formula; symmetry; system; theory; remark; result; experimental value
HfAg2S2Se; No. 12; ε_[010] = -2%, uniaxial; HSE; -; "computed smallest direct gap 2.082 eV; energy relative to the unstrained cell 1.990 meV/atom; uniaxial stress, positive in tension -1.346 GPa"; -
ZnAg2SiSSe3; No. 8; -; HSE; -; computed smallest direct gap 1.650 eV; -
SnSSe; No. 186; -; TASK; -; computed smallest direct gap 1.828 eV; -
ordered RuSi0.5Ge0.5; No. 4; -; HSEsol; -; computed smallest direct gap 0.784 eV; RuSi0.5Ge0.5 (alloy, P213): band gap = 0.2 eV (electrical transport)
PtHf2Zr2Se10; No. 156; -; rev-vdW-DF2; doubtful: the gap is so narrow that the bands may be crossed or inverted; computed smallest direct gap 0.823 eV; -
Al2B6N5P3; No. 156; ε_[1-100] = +2%, uniaxial; r2SCAN0; -; "computed smallest direct gap 2.462 eV; median energy of the optical transitions 9.230 eV"; -
CAtN; No. 160; -; HSE06+D3; -; computed smallest direct gap 5.109 eV; -
InAlS2Se; Cmc21; -; r2SCAN+D3(BJ); -; computed smallest direct gap 2.251 eV; -